Relaxed structures from a DFT study of Fe on Cu's site in Cu2O (Pn-3m)

They can include metastable forms and reference structures, such as a clean host or a free molecule. Learned potentials proposed many of the starting structures, and made any amorphous part.

A periodic cell (Cu35FeO18, charge +3, net moment 4 μB), relaxed in HSE06:
54
Lattice="0 -4.2466 -8.4931 -8.4931 0 4.2466 -4.2466 8.4931 0" pbc="T T T"
O -3.203 1.087 -7.461
Cu -4.227 -2.132 -6.402
Cu -6.364 0.002 -6.371
Cu -2.151 0.026 -6.386
Cu -4.244 2.164 -6.41
Cu -6.343 4.243 -6.405
O -5.28 -1.063 -5.33
O -1.088 -1.042 -5.332
O -9.548 3.217 -5.284
O -5.289 3.206 -5.317
Cu -6.344 -2.123 -4.265
Cu -2.141 -2.079 -4.251
Cu -4.247 0.003 -4.269
Cu -6.326 2.12 -4.261
Cu -8.474 0.005 -4.234
Cu -10.637 2.167 -4.247
Cu -8.463 4.262 -4.226
Cu -4.225 4.261 -4.244
O -7.408 -3.175 -3.173
O -7.402 1.088 -3.2
O -3.211 1.066 -3.21
O -7.397 5.33 -3.174
Cu -8.487 -2.1 -2.118
Cu -6.358 0.007 -2.143
Cu -2.148 0.002 -2.144
Cu -8.458 2.133 -2.117
Cu -4.273 2.115 -2.13
Cu -10.584 4.247 -2.105
Cu -6.377 4.24 -2.101
Cu -4.246 6.349 -2.131
Cu -8.49 6.366 -2.122
O -5.335 -1.084 -1.076
O -5.323 7.425 -1.075
O -9.522 3.182 -1.039
O -5.33 3.16 -1.048
Cu -8.509 -0.011 -0.005
Cu -4.269 -0.017 -0.023
Cu -10.614 2.123 -0.003
Cu -6.409 2.128 0.011
Cu -2.094 2.081 -0.003
Cu -8.481 4.241 0.018
Cu -4.259 4.243 -0.014
Cu -10.592 6.326 0.002
Cu -6.386 6.37 0.017
O -3.184 1.03 1.033
O -7.444 1.042 1.069
O -11.646 5.29 1.083
O -7.451 5.308 1.079
Cu -10.583 4.222 2.137
Cu -6.39 0.004 2.155
Cu -8.489 2.087 2.158
Cu -8.503 6.378 2.151
O -9.53 3.163 3.211
Fe -8.49 0.005 4.243
